DFT results

HSE06 predicts that V2Os (P-3m1) (on the lattice of Nb2Os) has a calculated band-gap energy of 0.0 eV. HISS predicts that VNi2Si2 (I4/mmm, no. 139) has a calculated band-gap energy of 0.0 eV. WC gives MgTe (F-43m) a calculated band-gap energy of 2.3 eV. As measured, it has a band gap of 3.6 eV. HSE06+D3(BJ) gives Ni2PtSe6 (R-3, no. 148) a calculated band-gap energy of 0.0 eV. GW (G0W0@PBEsol) predicts that ferroelectric LiTaO3 (R3c) (+0.8% biaxial strain in the (10-10) plane) has a calculated band-gap energy of 5.5 eV. When unstrained LiTaO3 (R3c) is measured, the band gap is 4.7 eV. HSE06 gives Cs2NbOF5 (I4mm) a calculated band-gap energy of 6.4 eV. HSE06 gives Li9NSe3 (Pm-3m, no. 221) a calculated band-gap energy of 3.2 eV. HSE06 predicts that Ga2AlP2As (Cm) has a calculated band-gap energy of 2.1 eV.